First-principles data

| formula | space group | case | theory | remark | calculated band gap [eV] | experimental value |
|---|---|---|---|---|---|---|
| Ta2O5 | - | thin film exposing the (010) face, about 13 Å thick | DFT (r2SCAN) | - | 1.33 | - |
| Ga3As2Sb | I-4m2 | - | AM05 | - | 0.00 | - |
| Ge4SeS3 | - | 2D form | HSEsol | - | 1.66 | - |
| PtIr2PdGe2Si2 | Pm, #6 | - | SCAN | - | 0.00 | - |
| hexagonal GaS | - | 2D form, 3 layers | rev-vdW-DF2 | - | 1.85 | GaS (beta-GaS, hexagonal layered, P63/mmc): band gap 2.44 eV (few layers, 10.3 nm, spectroscopic imaging ellipsometry) |
| wurtzite ZnSe | P63mc | (11-20) surface, 4.0 Å film | DFT-PBE | - | 2.70 | bulk ZnSe (wurtzite, P63mc): band gap 2.8 eV (0 K, direct) |
| Hf2BO | R-3m, #166 | - | AM05 | - | 0.00 | - |
| ZrTa2C3(010) surface | Pmmn, #59 | 4.6 Å film | DFT (r2SCAN) | - | 0.00 | - |
| 2H-SnS2 | - | - | hybrid DFT (HSE06) | - | 2.08 | band gap 2.2 eV (n-type) |
| CoPtSi2(010) surface | Pmc21, #26 | 5.9 Å film | DFT (LDA) | - | 0.00 | - |
| arsenopyrite-type RuSbTe | P21/c | (001) surface, 6.1 Å film | hybrid DFT (HSE06) | doubtful: the gap is so narrow that the bands may be crossed or inverted | 0.09 | bulk RuSbTe (P21/c): band gap 0.5 eV (thermal gap, from data above 500 K, resistivity vs temperature) |
| face-centered cubic Pd(111) surface | - | 20.1 Å film | DFT (LDA) | - | 0.00 | bulk Pd (Fm-3m): band gap 0 eV (a metal, no gap) |
| Fe3Ni | Fm-3m | (110) surface, 7.9 Å film | DFT-PBE | - | 0.00 | - |
| BaLi2GeSe4 | I-42m, #121 | - | r²SCAN+D3(BJ)-ATM | - | 1.74 | band gap 2.4 eV (tetragonal) |
| GeCSi6 | R3, #146 | - | DFT-PBEsol | - | 0.00 | - |
| InGaSeTe | R3m, #160 | 2D form, 3 layers | HSE06@PBE | - | 0.72 | - |
| PbSnSe2 | R-3m | (11-20) surface, 8.5 Å film | HSEsol | - | 1.24 | - |
| ZrSiSe | P4/nmm | (100) surface, 9.0 Å film | SCAN | - | 0.00 | - |
| In3GaS4 | Cm, #8 | - | HSE06@PBE | - | 1.54 | - |
| CsGeCl3 | P21/m | - | DFT-PBE | - | 3.75 | - |
| Al6As2PSb3 | P31m | - | DFT-PBE | - | 0.24 | - |
| β-GaAlO3 | - | - | HSE06@PBE | - | 5.30 | GaAlO3 (alloy, R-3c): band gap 6.45 eV (film, XPS energy-loss onset) |
| rutile MgF2 | - | - | DFT-PBEsol | - | 6.92 | band gap 12.4 eV (reflectance) |
| Nb3S4(0001) surface | P63/m, #176 | 5.0 Å film | DFT (r2SCAN) | - | 0.00 | bulk Nb3S4 (P63/m): band gap 0 eV (a metal, no gap) |